We ran r2SCAN+rVV10 on lanthanum copper manganese sulfide (La4Cu6MnS10) in P-1 and found that its spin moment of Mn is 4.32 μB.
When hexagonal Mn5Si3 in P63/mcm is calculated with hybrid DFT (HSE06), the spin moment of Mn is 3.72 μB. In experiments on it, the ordered moment is 2.3 μB (for Mn, the largest of the sites' moments).
When tetragonal Mn2Sb in P4/nmm is calculated with PBE+D3, the spin moment of Mn is 3.15 μB. In the lab, Mn2Sb (P4/nmm) shows an ordered moment of 3.87 μB (single crystal, for Mn, single-crystal neutron diffraction extrapolated to 0 K).
We ran revPBE on h-YMnO3 in P63cm and found that its spin moment of Mn is 3.10 μB. In the lab, YMnO3 (P63cm) shows an ordered moment of 3.5 μB (hexagonal YMnO3 type, for Mn, neutron diffraction).
When MnPd intermetallic in Pm-3m is calculated with DFT (r2SCAN), the spin moment of Mn is 4.12 μB. Experiment gives MnPd (CuAuI type, P4/mmm) an ordered moment of 4.4 μB (for Mn, 298 K, neutron diffraction).
We ran MS2 on Sm2Mn3Sb4S12 in C2/m (remark: 4f moments left out) and found that its spin moment of Mn is 4.19 μB.
We ran vdW-DF2 on Ni2In-type MnPtGa and found that its spin moment of Mn is 3.76 μB.
When cesium manganese bromide (CsMnBr3) in P63/mmc is calculated with SCAN, the spin moment of Mn is 4.47 μB. Experimentally, it has an ordered moment of 3.5 μB (CsNiCl3 type, for Mn, 4.5 K).